DFT results

Compound  Space group  System  experiment  Theory  Remark  Result
NbVRu<sub>4</sub>Zn<sub>2</sub>  P4/mmm  2:2 superlattice  -  PBEsol  -  atomic volume 13.7 Å3/atom
IrNi<sub>3</sub>  Imm2  -  -  PBEsol  -  net magnetic moment μ 0.54 Bohr magnetons per atom
Mg<sub>2</sub>SnSiN<sub>4</sub>  Pm  2:2 superlattice  -  PBEsol+D3(BJ)  doubtful: it includes the strain energy of another functional's geometry  formation energy -0.79 eV per atom
Ni2PdPtSi2  P4mm  1 + 1 superlattice  -  PET-OMat-S (machine-learned potential)  -  atomic volume 12.9 Å3/atom
yttrium indium oxide  P6<sub>3</sub>/mmc  -  -  TASK  -  hole effective mass (harmonic mean over directions) 1.999 m0
GdTaO4  P2/c  -  volume 12.61 Å³/atom (diffraction)  PBEsol  -  atomic volume 12.5 Å3/atom
HgSbAs  R3m  -  -  r2SCAN  -  DOS near E<sub>F</sub> (about ±0.4 eV) 0.293 states/eV per atom
Ba<sub>2</sub>CPNI<sub>2</sub>  Cm  -  -  HSE06  -  calculated band gap E<sub>g</sub> 3.59 eV
Ba<sub>2</sub>Sr<sub>2</sub>AgAuO<sub>4</sub>F<sub>2</sub>  Cm  2:2 superlattice  -  mBJ  -  hole effective mass (harmonic mean over directions) 2.563 m0
Hf2Zr2C  P4/mmm  3 + 3 superlattice  -  BEEF-vdW  -  DOS near E<sub>F</sub> (about ±0.4 eV) 1.149 states/eV per atom
Cu<sub>2</sub>InAlS<sub>2</sub>TeSe  P1  2:2 superlattice  -  PBEsol  -  hole effective mass (harmonic mean over directions) 0.325 m0
Zr<sub>2</sub>TaVN<sub>2</sub>  P4mm  -  -  r2SCAN  -  formation energy -1.36 eV per atom
NdYGa4Sb2  P4/mmm  1 + 1 superlattice  -  PBEsol  -  net magnetic moment μ 0.42 Bohr magnetons per atom
Na<sub>2</sub>SrSeS  P-3m1  4:4 superlattice  -  PBEsol  -  hole effective mass (harmonic mean over directions) 0.778 m0
SiGeS4  P21  -  -  GLLB-SC  -  CBM effective mass 1.22 m0
RbGaAsH  P6<sub>3</sub>mc  -  -  HSE06  -  atomic volume 23.2 Å3/atom
Bi<sub>2</sub>VSbO<sub>8</sub>  P2/c  2:2 superlattice  -  LDA  -  calculated band gap E<sub>g</sub> 2.33 eV
Zn<sub>4</sub>S<sub>2</sub>TeSe  I-4  1:1 superlattice  -  PET-OMat-S (machine-learned potential)  -  formation energy -0.68 eV per atom
Co3Ni3Pt2  Pmmn  2 + 2 superlattice  -  MACE-MPA-0 (machine-learned potential)  -  Voigt–Reuss–Hill shear modulus 104.3 GPa; polycrystalline Young's modulus (Hill) 270.1 GPa; polycrystalline Poisson's ratio ν (Hill average) 0.295; longitudinal sound velocity v<sub>l</sub> (polycrystalline) 5.343 km/s; transverse sound velocity v<sub>t</sub> of the polycrystalline aggregate 2.882 km/s; θ<sub>D</sub> from elastic constants 415.1 K
Ta<sub>3</sub>Fe  Cmcm  -  -  PET-OMat-S (machine-learned potential)  -  atomic volume 16.3 Å3/atom
SnPbTe<sub>2</sub>  P-6m2  4:4 superlattice  -  PBEsol  -  DOS near E<sub>F</sub> (about ±0.4 eV) 0.185 states/eV per atom
Y4PdAuPb2  Pm  1 + 1 superlattice  -  SCAN  -  DOS near E<sub>F</sub> (about ±0.4 eV) 0.553 states/eV per atom
Sr<sub>2</sub>Sb<sub>2</sub>O<sub>4</sub>BrCl  P-1  2:2 superlattice  -  HSE06  -  formation energy -2.11 eV per atom
Sr<sub>6</sub>SnSiO<sub>2</sub>  P4/mmm  1:1 superlattice  -  MACE-MPA-0 (machine-learned potential)  -  Voigt–Reuss–Hill shear modulus 35.84 GPa; polycrystalline Young's modulus (Hill) 85.29 GPa; polycrystalline Poisson's ratio ν (Hill average) 0.190; longitudinal sound velocity v<sub>l</sub> (polycrystalline) 4.613 km/s; transverse sound velocity v<sub>t</sub> of the polycrystalline aggregate 2.854 km/s; θ<sub>D</sub> from elastic constants 314.0 K
CoPtCu  C2/m  -  -  PBEsol  -  formation energy -0.01 eV per atom
AlB2-type molybdenum diboride  -  -  volume 8.36 Å³/atom (diffraction)  r2SCAN  -  atomic volume 8.8 Å3/atom
Po<sub>2</sub>Bi<sub>2</sub>S  -  two-dimensional structure, 180°-twisted bilayer, Po-on-Po stacking  -  HSE06+D3  -  electron affinity (EA) 4.23 eV
Zr<sub>2</sub>Rh  I4/mmm  -  -  revTPSS  -  DOS near E<sub>F</sub> (about ±0.4 eV) 0.832 states/eV per atom
HfSb2  P4/nmm  -  -  rSCAN  -  DOS near E<sub>F</sub> (about ±0.4 eV) 0.332 states/eV per atom
Sc2BiSb  P3m1  2 + 2 superlattice  -  WC  -  calculated band gap E<sub>g</sub> 0.00 eV
WFePt<sub>2</sub>  P4/mmm  -  -  r2SCAN  -  net magnetic moment μ 0.88 Bohr magnetons per atom
MgTaPtAu  P4mm  1:1 superlattice  -  MACE-MPA-0 (machine-learned potential)  -  atomic volume 16.9 Å3/atom